Calculated properties

formula & space group & theory & mean atomic volume [Å3/atom] & experimental value \\
\hline
HgCu$_4$Te$_4$ & Immm & r2SCAN+rVV10 & 23.6 & - \\
Tl$_2$TeO$_3$ & P-3m1 & DFT-r2SCAN & 23.7 & Tl2TeO3 (Pban): volume 20.07 Å³/atom (diffraction) \\